SbGaSe2Te (space group Cm), -1% biaxial strain in the (100) plane / vdW-DF-cx / calculated E$_g$: 0.00 eV
Y$_2$BiSbO$_7$ (space group Imma, no. 74) / PBE / formation energy from the elements: -2.32 eV atom⁻¹
TaMo$_3$Se$_8$ (space group P$\bar{6}$m2, no. 187) / LDA (remark: doubtful) / density of states within about 0.4 eV of the Fermi energy: 0.203 states/eV per atom
SrAl2ZrO6 (space group I-42m) / HSE06@PBE / calculated E$_g$: 4.69 eV
Ti6O (space group P-31m) / WC / density of states within about 0.2 eV of the Fermi energy: 0.747 states/eV per atom
ordered In$_{0.4}$Ga$_{0.4}$Al$_{0.2}$N (space group Imm2, no. 44) / PET-OMAD-S (machine-learned potential) / mean atomic volume: 12.7 Å3/atom
ordered In$_{0.5}$Ga$_{0.5}$AlO$_3$ (space group R3, no. 146), +2.4% biaxial strain parallel to (0001) / GW (G₀W₀@PBE) / calculated E$_g$: 4.34 eV
ScSb$_3$SeTe$_5$ (space group Cm, no. 8) / PET-OMAD-S (machine-learned potential) (remark: doubtful: it includes the strain energy of another functional's geometry) / formation energy from the elements: -0.37 eV atom⁻¹
ordered K$_{1.5}$Na$_{0.5}$CrO$_4$ (space group P$\bar{3}$m1, no. 164) / HSE06 / calculated E$_g$: 4.33 eV
ordered Hf$_{0.5}$Ti$_{0.5}$OsAs (space group Amm2, no. 38), -1% biaxial strain parallel to (100) / LDA / unit-cell parameter a: 7.744 Å / b-axis length: 11.05 Å / c lattice constant: 6.365 Å / density: 13.84 g/cm^3 / average nearest-neighbour interatomic distance: 2.521 Å / minimum first-shell coordination distance d$_{min}$ of As: 2.441 Å
MoTe$_2$, isolated sheet, -1% in-plane uniaxial strain perpendicular to the shortest lattice vector / PBE (remark: doubtful) / density of states within about 0.2 eV of the Fermi energy: 0.173 states/eV per atom
Al$_3$As$_2$Sb (space group P3m1, no. 156) / PBEsol / mean atomic volume: 24.9 Å3/atom
GaInNSb (space group P3m1, no. 156), at p = 1 GPa / rVV10 / dilatation ΔV/V: -2.166 %
Zr$_3$Si$_3$N$_8$ (space group P$\bar{6}$, no. 174) / PBEsol / calculated E$_g$: 2.05 eV
KBiO$_2$ (space group P4mm, no. 99) / r2SCAN+D4 (remark: doubtful: the cell is unstable against strain in DFT) / elastic constant C$_{11}$: 65.52 GPa / elastic constant C$_{12}$: 108.4 GPa / elastic constant C$_{13}$: 29.80 GPa / elastic constant C$_{33}$: 32.45 GPa / elastic constant C$_{44}$: 28.00 GPa
Ba$_2$RuNbO$_6$ (space group P4/mmm, no. 123) / MS2 / density of states within about 0.2 eV of the Fermi energy: 0.204 states/eV per atom / spin polarization near the Fermi level: -73.92 % / largest atomic spin magnetic moment: 0.835 μ_B
ordered Sr$_{0.5}$Ca$_{0.5}$ZrO$_3$ (space group I$\bar{4}$2m, no. 121) / MACE-MPA-0 (machine-learned potential) / formation energy from the elements: -3.37 eV atom⁻¹
Mn$_2$ZnS$_3$ (space group C2/m, no. 12), C2/m ordered phase / PET-OMat-S (machine-learned potential) (remark: not the ground state) / formation energy from the elements: -0.51 eV atom⁻¹
SnPtSe$_4$, isolated sheet, ε$_{biax}$ = +0.5% in plane / HSE06@PBE / calculated E$_g$: 1.53 eV
Zr$_2$Ge$_2$TeO (space group P4mm, no. 99), at p = 5 GPa / MACE-MPA-0 (machine-learned potential) / mean atomic volume: 17.9 Å3/atom
hexagonal Ni2In (space group P63/mmc), at 16 GPa / LAK (remark: doubtful: the average over energy may be far from the value at the Fermi level itself, and can even change the other way) / density of states within about 0.2 eV of the Fermi energy: 0.548 states/eV per atom
ordered PbZr$_{0.5}$Ti$_{0.5}$O$_3$ (space group P4mm, no. 99) / PBE / unit-cell parameter a: 5.662 Å / c lattice constant: 4.443 Å / density: 7.573 g/cm^3 / average nearest-neighbour interatomic distance: 2.042 Å / largest Zr–ligand distance in the first coordination shell: 2.101 Å
quadruple perovskite CaCu$_3$Ti$_4$O$_{12}$, -1.5% biaxial strain parallel to (111) / PBEsol / mean atomic volume: 9.8 Å3/atom; vs lab value: unstrained CaCu3Ti4O12 (Im-3): volume 10.01 Å³/atom (diffraction)
FeSb$_2$ (space group Pnnm, no. 58), Pnn2 prior to structural relaxation / PBEsol / density: 8.588 g/cm^3 / average nearest-neighbour interatomic distance: 2.525 Å / unit-cell parameter a: 5.774 Å / b-axis length: 6.429 Å / c lattice constant: 3.119 Å / shortest interatomic distance involving Fe: 2.525 Å; vs lab value: density 8.27 g/cm³ (seinajokite, marcasite type), a = 5.82, b = 6.52, c = 3.19 Å (marcasite, single crystal, on the paper's own axes)